First-principles data

We ran PBEsol on orthorhombic Co$_{5}$As (#65) and found that its magnetic moment per atom is 1.00 μB/atom. We ran r2SCAN on Li4Co (I4/m) and found that its DOS within ~0.2 eV of E$_{F}$ is 0.404 states/eV per atom, its spin polarization ratio near the Fermi energy is -17.55 % and its max. atomic spin moment m$_{s}$ is 1.963 Bohr magnetons. Experimentally, unstrained NbYO4 (C2/c) has a band gap of 4.1 eV (powder, absorption edge and luminescence excitation). We ran HSE06 on tetragonal NbYO$_{4}$ (#141) (on the lattice of YVO4) and found that its calculated minimum vertical band gap is 5.853 eV. When trigonal Sn$_{4}$HfSe$_{9}$Te (#156) is calculated with HSE06 (remark: doubtful: it includes the strain energy of another functional's geometry), the E$_{f}$ is -0.56 eV atom⁻¹.